DFT results

[an optimally tuned hybrid] Ca3Al2O6 (I4/mmm): calculated VBM–CBM gap = 5.5 eV
[r²SCAN] Ni2TiSi (P63/mmc), (11-20) surface, no spin: work function Φ = 4.8 eV
[r²SCAN] Hf15VO32 (P1) (remark: the magnetic order is undecided): maximum magnetic moment on an individual atom = 0.81 μ_B, μ_0M_s = 0.02 T, FM stabilisation energy against the most favourable competing order = 0.0 meV per magnetic atom
[r²SCAN+rVV10] Tl2CdSnTe4 (I-42m): mass per unit volume = 7.31 g/cm^3, E_hull (compound itself excluded from the hull) = -17 meV atom⁻¹, cohesion energy = 2.82 eV per atom
[r²SCAN] AgCuHgSiSe4 (I-4), (101) surface: surface energy γ = 0.3 J/m²
[HSE] Rb3Nb(O2)4 (I-42m): calculated minimum direct band gap = 4.84 eV
[r²SCAN] Co9S8 (Fm-3m) (remark: the magnetic order is undecided): maximum magnetic moment on an individual atom = 0.29 μ_B, μ_0M_s = 0.00 T, absolute DOS spin polarization at E_F = 0.00 %, FM stabilisation energy against the most favourable competing order = -0.4 meV per magnetic atom
[r²SCAN+rVV10] Cd3TeS2 (Fdd2): calculated VBM–CBM gap = 1.2 eV
[r²SCAN+rVV10] Sc6Bi5Te(10-1) surface (C2/m): surface energy γ = 0.6 J/m²
[r²SCAN] Ti8Mo2Os (C2/m): E_f = -0.2 eV per atom
[r²SCAN] Li3OsO4 (Cmmm): mass per unit volume = 6.60 g/cm^3, E_hull (compound itself excluded from the hull) = 65 meV atom⁻¹, cohesion energy = 4.77 eV per atom, total density of states (TDOS) at E_F = 0.32 per eV per atom
[vdW-DF-cx] Ca18Ga17BSe18S27 (P3m1): volume = 24 Å^3/atom
[r²SCANh] CaMn2O4 marokite: r²SCANh bandgap E_g = 3.13 eV, r²SCANh direct–fundamental gap difference = 0.00 eV
[r²SCAN+rVV10] LiSH(211) surface (Pcca): surface energy γ = 0.4 J/m²
[r²SCAN] Sr7MgAl16Si16O64 (P1): net magnetization = 0.0 μB/atom
[r²SCAN+rVV10] CrI2Cl (C2/m): area-normalized exfoliation energy = 12.9 meV/Å²
[r²SCAN] ordered ZnSnAs1.5P0.5(10-1) surface (C2): surface energy γ = 0.8 J/m²
[r²SCAN+U] Ca2FeTeO6 (P21/c): E_f = -2.3 eV per atom
[HSE] SiSe (Cmc21): calculated minimum direct band gap = 1.13 eV, calculated band-gap energy (incl. SOC) = 1.01 eV
[r²SCAN] Rb2WO4 (C2/m): volume = 20 Å^3/atom; vs expt.: volume = 20.38 Å³/atom (diffraction)
[r²SCAN, at 300 K with vibrations] Sr2MgAg2 (C2/c): phonon-corrected volume V at 300 K from the r2SCAN meta-GGA = 30.00 Å^3/atom
[r²SCAN+rVV10] Ag2MgSnSe4 (I-42m): net magnetization = 0.0 μB/atom
[r²SCAN] Sr3La(CN2)2F5(11-2) surface (Cm): surface energy γ = 0.7 J/m²
[r²SCAN+rVV10] NaGeSbTe3 (Cm): E_f = -0.4 eV per atom